Task: estimate the r²SCAN result for a neutral missing Br atom (4-fold site) in Li₂FeBr₄ in Cmmm (calculated in a cell of 28 atoms) (remark: doubtful: the run may have ended in a false, metastable or unconverged electronic or spin state).
Answer: average outward breathing displacement of the defect's nearest neighbours 0.268 Å and maximum host-atom displacement 0.359 Å

Q: What does PBEsol+SOC give for a Ru dopant on a Ni site in CdI2-type nickel dioxide (1 out of 9)?
A: The net magnetic moment of the simulation cell (spin only) is 1.968 μ_B, the maximum local spin moment is 1.318 μ_B and the largest absolute orbital contribution to an atom's magnetic moment is 0.073 μ_B.

Task: estimate the HSE06 result for a Cu dopant on a Pt site (site 2 of 2) in TiAl3-type VPt₃ (1 out of 24).
Answer: substitutional energy 0.43 eV

Q: What does PBEsol give for an Au dopant on a Cu site in CaCu₂Ga₃ in P6/mmm (1 out of 12)?
A: The density of states within about 0.4 eV of the Fermi energy is 0.259 states/eV per atom.

Q: What does TM give for Ni substituting for Cr (site 1 of 3) in TlCr5Se8 in P-1 (1 in 10) (remark: doubtful: it includes the strain energy of another functional's geometry)?
A: The substitutional energy is 1.12 eV.

Q: What does MS2 give for AcHO₂(100) surface in P2₁ (film thickness 8.5 Å)?
A: The CBM depth below vacuum is 1.27 eV.

Q: What does HSE12 give for the (010) surface plane of potassium cyanide (KCN) in Cc (film thickness 8.7 Å)?
A: The theoretical Eg is 6.97 eV.

Q: What does HSE03+SOC give for YBi₃O₄Se₂ in Amm2?
A: The theoretical Eg is 1.30 eV.

Q: What does PBEsol give for MgYTl(101̄0) surface in P6̄2m (film thickness 12.9 Å)?
A: The work function is 3.44 eV.

Q: What does B3PW91 give for P substituting for N (site 3 of 3) in In2Al3N5 in I-4m2 (1 in 25)?
A: The theoretical largest Eg near the Fermi energy is 2.509 eV and the theoretical electronic gap between occupied and empty levels is 2.509 eV.

Experimentally, Li3NbO4 (C2/m) has a volume of 9.48 Å³/atom (300 K, diffraction).
Q: What does HSE06 give for lithium orthoniobate (Li₃NbO₄) in Pmn2₁?
A: The volume is 11.2 Å^3/atom.

Task: estimate the r2SCAN0 result for BaCa₂MgSi₂O₈ in P3̄.
Answer: theoretical largest Eg near the Fermi energy 8.167 eV and theoretical electronic gap between occupied and empty levels 8.167 eV

Q: What does r²SCAN give for a Pd dopant on an Ag site in CoAg in P3̄m1 (1 out of 18) (remark: doubtful: the cells may differ in a second way, such as a distortion that only some of them made, so their differences needn't come from the stated change)?
A: The density of states within about 0.4 eV of the Fermi energy is 0.618 states/eV per atom, the spin polarization near EF is -58.27 %, the net magnetic moment of the simulation cell (spin only) is 33.95 μ_B and the maximum local spin moment is 2.065 μ_B.

Q: What does PBEsol give for YSc₂Pd₄Zn(112̄0) surface in R3̄m (film thickness 9.1 Å)?
A: The theoretical Eg is 0.00 eV.

Q: What does PBEsol+SOC give for Ca substituting for K in K2UF6 in P-62m (16.7% Ca) (remark: doubtful: the moment doesn't fit the electron count, so bands are partly filled on this k-mesh)?
A: The net magnetic moment of the simulation cell (spin only) is 5.774 μ_B, the maximum local spin moment is 1.876 μ_B and the largest absolute orbital contribution to an atom's magnetic moment is 3.556 μ_B.

Task: estimate the HISS result for a Zr dopant on a Hf site in Y₂HfN₃ in P3̄m1 (1 out of 4).
Answer: density of states within about 0.4 eV of the Fermi energy 0.152 states/eV per atom

Q: What does HSE06 give for neutral antisite Ta on the Sb sublattice in Ta₂NbSb in P4₂/mmc (32-site supercell, all Δμ = 0 relative to the elemental phases) (remark: doubtful: it includes the strain energy of another functional's geometry)?
A: The E_f is 0.90 eV.

Task: estimate the HSE06 result for the (100) surface of ZrTaC2 in P4/nmm (9.6 Å film) (remark: doubtful: it includes the strain energy of another functional's geometry).
Answer: γ_surf 3.47 J/m^2

Task: estimate the r2SCAN+rVV10 result for Ag substituting for Mg in Mg4As3 in I-43d (1 in 16).
Answer: substitutional energy 0.79 eV

Task: estimate the HSEsol result for InAl₂Ga₂BP₆ in Cm (remark: doubtful: it includes the strain energy of another functional's geometry).
Answer: mixing enthalpy with respect to Cm InGa₄BP₆ and Cm InAl₄BP₆ 0.975 meV atom⁻¹

Q: What does HSE12 give for a neutral missing Te atom (next to 1 Ge, 1 Sb and 2 Sc) in ScGeSbTe₄ in P1 (calculated in a cell of 28 atoms)?
A: The theoretical largest Eg near the Fermi energy is 0.322 eV and the theoretical electronic gap between occupied and empty levels is 0.322 eV.

Task: estimate the r²SCAN result for Ho₂SbO₂ in I4/mmm.
Answer: formation energy -2.82 eV per atom

Q: What does PBEsol give for Sc₄Sb₃S in Cmmm?
A: The Debye characteristic temperature from elastic data is 338.2 K.

Q: What does r²SCAN give for a Pt dopant on a Cu site in PdCu₄Sb in F4̄3m (1 out of 16)?
A: The substitutional energy is -0.21 eV.